Simulation summary

## cubic barium titanate in Pm-3m, ε_biax = +1.6% in the (001) plane
rigid-ion Morse (force field) results
energy relative to the unstrained structure: 4.055 meV per atom
mean in-plane stress σ∥ (positive = tensile): 3.097 GPa

## GeZr3O8 in Pmmm
DFT (PBEsol) results
remark: without LO-TO splitting
maximum zone-center phonon frequency (no LO-TO splitting): 682 1/cm

## ferberite (iron tungstate)
r2SCAN+rVV10 results
near-Fermi-level density of states (DOS, window half-width ≈ 0.4 eV): 0.407 states/eV per atom
spin polarisation in the vicinity of the Fermi level: -99.38 %
maximum spin magnetic moment on a single atom: 3.715 μ_B
measured: ordered moment = 4.75 μB (for Fe, 30 K, neutron powder diffraction)

## Lu2Ga2P2SbAs in Pmm2
DFT (PBE) results
E_f: -0.47 eV per atom

## AlGa3NAs3 in Pm
DFT (LDA) results
near-Fermi-level density of states (DOS, window half-width ≈ 0.2 eV): 0.039 states/eV per atom

## TaW3S4Se4 in P-6m2
PBE+D3(BJ) results
remark: doubtful
near-Fermi-level density of states (DOS, window half-width ≈ 0.4 eV): 0.212 states/eV per atom

## Li6SbBi in R-3m, ε_biax = +1% in the (0001) plane
DFT (PBEsol) results
remark: doubtful
low-frequency dielectric constant: 24.0

## In4N2PSb in Cm
BLYP results
remark: doubtful: it includes the strain energy of another functional's geometry
E_f: 0.26 eV per atom